Computed values

## Sr2In3Bi2 (space group C2/m, no. 12), (100) slab, 11.2 Å slab
DFT (r2SCAN) results
surface energy: 0.38 J/m²

## Zn7S3Te2Se2 (space group Imm2, no. 44)
DFT (r2SCAN) results
density: 5.026 g/cm³
mean distance to the nearest neighbour: 2.409 Å
lattice constant a: 4.018 Å
lattice constant b: 28.30 Å
lattice constant c: 5.620 Å
mean distance from Te to its 4 nearest neighbours: 2.597 Å

## PbSn3S4 (space group Pm), neutral S vacancy (site 2 of 4), 32-atom cell
hybrid DFT (HSE06) results
calculated widest gap near the Fermi level: 0.839 eV
calculated gap between filled and empty levels: 0.839 eV

## CaIn2SnO6 (space group R3, no. 146), neutral F interstitial, 30 atoms per supercell, pure elements as reference
DFT-PBEsol results
defect formation energy: 0.04 eV

## Nb2Co3Cu (space group R-3m, no. 166)
DFT (r2SCAN) results
remark: doubtful: a missing or small moment may come from starting with too little spin, or none
density of states within about 0.4 eV of the Fermi level: 1.325 states/eV per atom

## monoclinic La2MnNiO6, (010) slab, 10.8 Å slab
r2SCAN+rVV10 results
surface energy: 1.70 J/m²

## SrCaAg2As2 (space group P-3m1), neutral As-on-Ag antisite, 24-atom cell, from the pure elements
DFT-PBEsol results
defect formation energy: 0.79 eV

## MgCuAgI4 (space group I-4, no. 82)
hybrid DFT (HSE06) results
energy of formation: -0.79 eV per atom

## SrMoNiP2 (space group I-4m2, no. 119), (100) slab, 3.9 Å slab
DFT-PBEsol results
density of states within about 0.2 eV of the Fermi level: 0.491 states/eV per atom
spin polarisation near the Fermi level: -35.86 %

## Rb2PdBr2ClI (space group Amm2, no. 38)
hybrid DFT (HSE06) results
shear modulus (Hill average): 5.60 GPa
Young's modulus (Hill average): 14.06 GPa
energy of mixing from Rb2PdCl3I and Rb2PdBr3I in the Amm2 structure: 1.354 meV/atom
Poisson's ratio (Hill average): 0.256
longitudinal speed of sound in a polycrystal: 2.177 km/s
transverse speed of sound in a polycrystal: 1.247 km/s

## InBiO2 (space group R-3m, no. 166), (11-20) slab, 8.4 Å slab
hybrid DFT (HSE06) results
work function: 3.83 eV

## KMnO4 (space group Pnma, no. 62)
DFT-PBEsol results
volume: 15.8 Å³ per atom
experiment: volume = 16.20 Å³/atom (diffraction)